Computed values

[r²SCAN] Al7 Co1 Cu4 (Cmm2, #35), at 8 GPa: length of lattice vector a = 4.568 Å, unit cell dimension b = 8.205 Å, c-axis lattice parameter = 8.321 Å, ρ_calc = 5.346 g/cm3, average nearest-neighbor distance ⟨d_NN⟩ = 2.366 Å, minimum first-shell coordination distance d_min of Cu = 2.284 Å
[r2SCAN+D3(BJ)] C30H32N2O2 (P-1), at 3 GPa: length of lattice vector a = 7.093 Å, c-axis lattice parameter = 9.483 Å, ρ_calc = 1.554 g/cm3, average nearest-neighbor distance ⟨d_NN⟩ = 1.147 Å, minimum first-shell coordination distance d_min of H = 1.079 Å, maximum first-shell H–neighbour separation r_max = 1.094 Å
[GGA-PBEsol] Co1 Fe1 La6 Sn2 (I4mm, #107): length of lattice vector a = 7.336 Å, c-axis lattice parameter = 10.37 Å, ρ_calc = 7.053 g/cm3, average nearest-neighbor distance ⟨d_NN⟩ = 2.787 Å, minimum first-shell coordination distance d_min of Co = 2.605 Å, maximum first-shell Co–neighbour separation r_max = 2.619 Å
[rev-vdW-DF2] Pd2 Se3 Te1 (Pc, #7), +1.5% biaxial strain parallel to (010): length of lattice vector a = 6.447 Å, unit cell dimension b = 6.204 Å, c-axis lattice parameter = 6.461 Å, ρ_calc = 7.419 g/cm3, average nearest-neighbor distance ⟨d_NN⟩ = 2.559 Å, minimum first-shell coordination distance d_min of Te = 2.651 Å
[r²SCAN] Hg7Se5Te2 (R3m), -1.5% biaxial strain in the (0001) plane: length of lattice vector a = 4.393 Å, c-axis lattice parameter = 77.45 Å, ρ_calc = 7.907 g/cm3, average nearest-neighbor distance ⟨d_NN⟩ = 2.687 Å, minimum first-shell coordination distance d_min of Te = 2.790 Å, maximum first-shell Te–neighbour separation r_max = 2.830 Å
[HSE] As1 Ga3 In2 P4 (Cm, #8), at 6 GPa: length of lattice vector a = 12.99 Å, unit cell dimension b = 3.906 Å, c-axis lattice parameter = 9.630 Å, ρ_calc = 4.966 g/cm3, average nearest-neighbor distance ⟨d_NN⟩ = 2.361 Å, minimum first-shell coordination distance d_min of Ga = 2.307 Å
[r²SCAN] CuAg5Sn2 (Pm), -0.5% uniaxial strain along [001]: length of lattice vector a = 5.113 Å, unit cell dimension b = 4.752 Å, c-axis lattice parameter = 5.947 Å, ρ_calc = 9.656 g/cm3, average nearest-neighbor distance ⟨d_NN⟩ = 2.882 Å, minimum first-shell coordination distance d_min of Ag = 2.837 Å
[r²SCAN] N3 Nb1 Ta2 (P-6, #174): length of lattice vector a = 5.215 Å, c-axis lattice parameter = 2.915 Å, ρ_calc = 12.02 g/cm3, average nearest-neighbor distance ⟨d_NN⟩ = 2.081 Å
[r²SCAN] Sb2 Se1 Te1 Ti2 (Imm2, #44), at 1.5 GPa: length of lattice vector a = 3.677 Å, unit cell dimension b = 5.627 Å, c-axis lattice parameter = 12.72 Å, ρ_calc = 6.887 g/cm3, average nearest-neighbor distance ⟨d_NN⟩ = 2.724 Å, minimum first-shell coordination distance d_min of Te = 2.758 Å
[r2SCAN+D3(BJ)] Se (R-3m, #166): length of lattice vector a = 3.401 Å, c-axis lattice parameter = 15.61 Å, ρ_calc = 5.032 g/cm3, average nearest-neighbor distance ⟨d_NN⟩ = 2.155 Å, minimum first-shell coordination distance d_min of Se = 2.155 Å, maximum first-shell Se–neighbour separation r_max = 2.155 Å [experiment: Se (grey, P3121): density 4810 kg/m³]
[HSE] F4 K2 O2 Ru1 (C2/m, #12) (remark: doubtful: two programs disagree under PBEsol): length of lattice vector a = 9.771 Å, unit cell dimension b = 5.990 Å, c-axis lattice parameter = 4.714 Å
[r²SCAN] orthorhombic PdSi, at 4.5 GPa: length of lattice vector a = 5.529 Å, unit cell dimension b = 3.426 Å, c-axis lattice parameter = 6.089 Å, ρ_calc = 7.746 g/cm3, average nearest-neighbor distance ⟨d_NN⟩ = 2.425 Å, minimum first-shell coordination distance d_min of Pd = 2.425 Å [experiment: PdSi (Pnma): a = 5.65, b = 3.4, c = 6.15 Å (powder, X-ray diffraction, on the paper's own axes); PdSi (Pnma) at ambient pressure: density 7.69 g/cm³]
[r²SCAN] TaN (P63mc): length of lattice vector a = 3.138 Å, c-axis lattice parameter = 6.097 Å, ρ_calc = 12.45 g/cm3, average nearest-neighbor distance ⟨d_NN⟩ = 1.966 Å [experiment: TaN (phase not stated): density 14.4 g/cm³]
[r²SCAN] C4 Nb2 Ti3 (C2/m, #12), -2.4% biaxial strain parallel to (010): length of lattice vector a = 9.985 Å, unit cell dimension b = 3.153 Å, c-axis lattice parameter = 7.373 Å, ρ_calc = 6.185 g/cm3, average nearest-neighbor distance ⟨d_NN⟩ = 2.094 Å, minimum first-shell coordination distance d_min of Nb = 2.125 Å
[r²SCAN] C2 Mo2 N3 Ru3 (R3m, #160), at 16 GPa: length of lattice vector a = 3.154 Å, c-axis lattice parameter = 33.61 Å, ρ_calc = 9.655 g/cm3, average nearest-neighbor distance ⟨d_NN⟩ = 2.048 Å, mean bond length between the Ru site and its 6 nearest neighbours = 2.153 Å
[r²SCAN] MgLa2 (I4/mmm), at 4.5 GPa: length of lattice vector a = 3.878 Å, c-axis lattice parameter = 11.65 Å, ρ_calc = 5.729 g/cm3, average nearest-neighbor distance ⟨d_NN⟩ = 3.302 Å, minimum first-shell coordination distance d_min of Mg = 3.302 Å, maximum first-shell Mg–neighbour separation r_max = 3.302 Å
[r²SCAN] Cu1 Ga2 Rh4 Zn1 (P4/mmm, #123), ordered, space group P4/mmm, 100% unlike pairs: length of lattice vector a = 4.218 Å, c-axis lattice parameter = 5.959 Å, ρ_calc = 10.65 g/cm3, average nearest-neighbor distance ⟨d_NN⟩ = 2.581 Å
[r²SCAN] Te4 Zr5 (I4/m, #87), -1.6% biaxial strain parallel to (001): length of lattice vector a = 10.69 Å, c-axis lattice parameter = 3.929 Å, ρ_calc = 7.154 g/cm3, average nearest-neighbor distance ⟨d_NN⟩ = 2.935 Å, minimum first-shell coordination distance d_min of Te = 2.919 Å, maximum first-shell Te–neighbour separation r_max = 3.061 Å [experiment: unstrained Te4 Zr5 (I4/m): a = 10.766, c = 3.842 Å (293 K, diffraction)]
[HSE06+D3] Ga1 In7 S4 Se4 (P3m1, #156), -1.5% strain applied along the [0001] axis: length of lattice vector a = 3.915 Å, c-axis lattice parameter = 33.23 Å, ρ_calc = 4.959 g/cm3, average nearest-neighbor distance ⟨d_NN⟩ = 2.557 Å, minimum first-shell coordination distance d_min of In = 2.523 Å, maximum first-shell In–neighbour separation r_max = 2.790 Å
[r²SCAN] Cu1 Ni1 Si1 Sr1 (P63mc, #186), +0.8% strain applied along the [11-20] axis: length of lattice vector a = 4.059 Å, c-axis lattice parameter = 10.59 Å, ρ_calc = 5.202 g/cm3, average nearest-neighbor distance ⟨d_NN⟩ = 2.518 Å, minimum first-shell coordination distance d_min of Cu = 2.388 Å, maximum first-shell Cu–neighbour separation r_max = 2.459 Å
[r²SCAN] Au1 Cu1 O2 (R-3m, #166): length of lattice vector a = 3.492 Å, c-axis lattice parameter = 16.13 Å, ρ_calc = 8.554 g/cm3, average nearest-neighbor distance ⟨d_NN⟩ = 1.891 Å
[HSE06+D3] CO2-III (Cmce) (remark: doubtful: two programs disagree under rVV10): length of lattice vector a = 5.580 Å, unit cell dimension b = 4.971 Å
[HSE06+D3] Nb2 Re2 S7 Te1 (Pm, #6), +1.5% strain applied along the [010] axis: length of lattice vector a = 5.508 Å, unit cell dimension b = 3.251 Å, c-axis lattice parameter = 12.85 Å, ρ_calc = 6.569 g/cm3, average nearest-neighbor distance ⟨d_NN⟩ = 2.407 Å, minimum first-shell coordination distance d_min of Re = 2.368 Å
[GGA-PBEsol] S1 Te1 (P1, #1): length of lattice vector a = 4.040 Å, c-axis lattice parameter = 10.47 Å, ρ_calc = 5.129 g/cm3, average nearest-neighbor distance ⟨d_NN⟩ = 2.384 Å, maximum first-shell S–neighbour separation r_max = 2.542 Å
[r²SCAN] Al1 As2 Ga2 P1 (P3m1, #156): length of lattice vector a = 3.958 Å, c-axis lattice parameter = 19.40 Å, ρ_calc = 4.381 g/cm3, average nearest-neighbor distance ⟨d_NN⟩ = 2.407 Å
[r²SCAN] Ge2 Hg1 Ni8 Zn5 (Cmmm, #65): length of lattice vector a = 6.446 Å, unit cell dimension b = 10.89 Å, c-axis lattice parameter = 5.588 Å, ρ_calc = 9.671 g/cm3, average nearest-neighbor distance ⟨d_NN⟩ = 2.478 Å, minimum first-shell coordination distance d_min of Ni = 2.445 Å
[r²SCAN] Au1 Mg4 Pt1 Rh2 (R-3m, #166), +0.5% biaxial strain parallel to (0001): length of lattice vector a = 4.443 Å, c-axis lattice parameter = 21.60 Å, ρ_calc = 9.379 g/cm3, average nearest-neighbor distance ⟨d_NN⟩ = 2.675 Å, minimum first-shell coordination distance d_min of Rh = 2.675 Å, maximum first-shell Rh–neighbour separation r_max = 2.740 Å
[GGA-PBEsol] Co3 Fe3 Mn1 Pt1 (P4mm, #99) (remark: not the ground state): length of lattice vector a = 3.573 Å, c-axis lattice parameter = 7.280 Å, ρ_calc = 10.62 g/cm3, average nearest-neighbor distance ⟨d_NN⟩ = 2.465 Å
[HSE] Mo1 N4 Na2 Si1 (I-4, #82), +1.5% biaxial strain parallel to (001): length of lattice vector a = 5.246 Å, c-axis lattice parameter = 7.951 Å, ρ_calc = 3.430 g/cm3, average nearest-neighbor distance ⟨d_NN⟩ = 1.948 Å, minimum first-shell coordination distance d_min of Mo = 1.837 Å, maximum first-shell Mo–neighbour separation r_max = 1.837 Å
[GGA-PBEsol] O4 Sc1 Ta1 (Cmmm, #65), -2% strain applied along the [010] axis: length of lattice vector a = 6.656 Å, unit cell dimension b = 6.715 Å, c-axis lattice parameter = 3.131 Å, ρ_calc = 6.881 g/cm3, average nearest-neighbor distance ⟨d_NN⟩ = 1.995 Å, minimum first-shell coordination distance d_min of Sc = 2.082 Å
[r²SCAN] Bi1 In2 Sb1 (P-4m2, #115): length of lattice vector a = 4.713 Å, c-axis lattice parameter = 6.645 Å, ρ_calc = 6.304 g/cm3, average nearest-neighbor distance ⟨d_NN⟩ = 2.871 Å
[GGA-PBEsol] Co5 Fe1 Li2 (I4/mmm, #139): length of lattice vector a = 3.979 Å, c-axis lattice parameter = 10.90 Å, ρ_calc = 7.017 g/cm3, average nearest-neighbor distance ⟨d_NN⟩ = 2.400 Å, minimum first-shell coordination distance d_min of Fe = 2.392 Å, maximum first-shell Fe–neighbour separation r_max = 2.392 Å